| formula | symmetry | system | method | remark | result | observed |
|---|---|---|---|---|---|---|
| GaAl2BN4 | I-4, #82 | under 3 GPa pressure | HSE06 hybrid DFT | - | theoretical smallest direct gap 4.373 eV | - |
| CuAuO2 | R-3m, #166 | - | HSE06 hybrid DFT | - | theoretical band gap 0.00 eV | - |
| Ruddlesden-Popper Ba2SnO4 | I4/mmm | +1.6% biaxial strain in the (001) plane | WC | - | theoretical band gap 2.62 eV | - |
| Hf3MoSi2 | Cmmm, #65 | - | r2SCAN meta-GGA | - | density 10.93 g/cm³; mean distance to the nearest neighbour 2.790 Å; lattice constant a 4.408 Å; lattice constant b 12.97 Å; lattice constant c 3.653 Å; mean distance from the Hf site to its 12 nearest neighbours 2.930 Å | - |
| HfAlB4 | P6/mmm, #191 | 2/2 superlattice | DFT-LDA | - | density of states within about 0.4 eV of the Fermi level 0.168 states/eV per atom | - |
| Na2MnSnI6 | R3, #146 | - | DFT (PBEsol) | without LO-TO splitting | highest zone-center phonon frequency 146 cm⁻¹ | - |
| HgInPSe | R3m, #160 | - | HSE06 hybrid DFT | - | theoretical band gap 0.59 eV | - |
| LiBiF6 | P312 | - | DFT (PBEsol) | without LO-TO splitting | highest zone-center phonon frequency 536 cm⁻¹ | - |
| caesium hexafluoroosmate(V) (CsOsF6) | R-3m, #166 | - | r2SCAN meta-GGA | - | volume 18.6 Å³ per atom | - |
| CaPt3ZnAl | P2/m | - | PET-OMat-S (machine-learned potential) | - | lowest optical phonon at the zone centre (negative if imaginary) 53.37 cm⁻¹ | - |
| ordered InP0.4As0.4Sb0.2 | Cm, #8 | uniaxially strained by -0.8% along [100] | HSE06 hybrid DFT | - | theoretical band gap 0.49 eV | - |
| gold monocyanide (AuCN) | R3m, #160 | - | PBEsol+D3(BJ) | doubtful: it relaxed to a cell whose proportions differ from the given one's by over 8%; without LO-TO splitting | highest zone-center phonon frequency 2231 cm⁻¹ | AuCN (P6mm): highest zone-centre phonon 2236 cm⁻¹ (powder, infrared spectroscopy) |